alpha-CaF2: calculated and measured properties

Bulk modulus: calculated: BLYP 73.32 GPa; RPBE 66.3 GPa; r²SCANh 90.5 GPa; revPBE+D3 75.5 GPa; PBE0 83.9 GPa; MACE-MPA-0 (machine-learned potential) 70.97 GPa; HSE06 83.4 GPa; PBEsol 87.25 GPa; WC 86.33 GPa; LDA 101.9 GPa; PBE 77.99 GPa; LAK 94.3 GPa; PET-MAD, Reuss's bound at 300 K, on a structure that the potential relaxed and DFT didn't 81.3 GPa; r²SCAN 90 GPa | expt.: 84.5 GPa (298 K, ultrasonic pulse superposition); 86 GPa (from measured single-crystal elastic constants); 82.71 GPa (single crystal); 81 GPa (fluorite, isothermal, zero pressure)
Poisson's ratio: calculated: rVV10 0.297; WC 0.29; HSE06+D3 0.287; AM05 0.287; LDA 0.298; PBE0 0.285; r²SCAN 0.288; revPBE 0.288; revTPSS 0.28; B3LYP 0.286; HSEsol 0.287; HSE06 0.285; PBEsol 0.292; PBE 0.29 | expt.: 0.28 (fluorite)
Debye temperature: calculated: HSE06 505 K; revPBE+D3 475 K; r²SCAN+rVV10 520 K; HSE06+D3 517 K; PBEsol 504.9 K; vdW-DF2 487 K; r²SCANh 522 K; LDA 531.6 K; r²SCAN 518 K; PBE0 506 K; SCAN 517 K; PBE 484.4 K; BEEF-vdW 462 K; r²SCAN0 529 K | expt.: 470 K (calorimetric, Debye fit near T = 0.3 theta); 479 K (fluorite, calorimetric)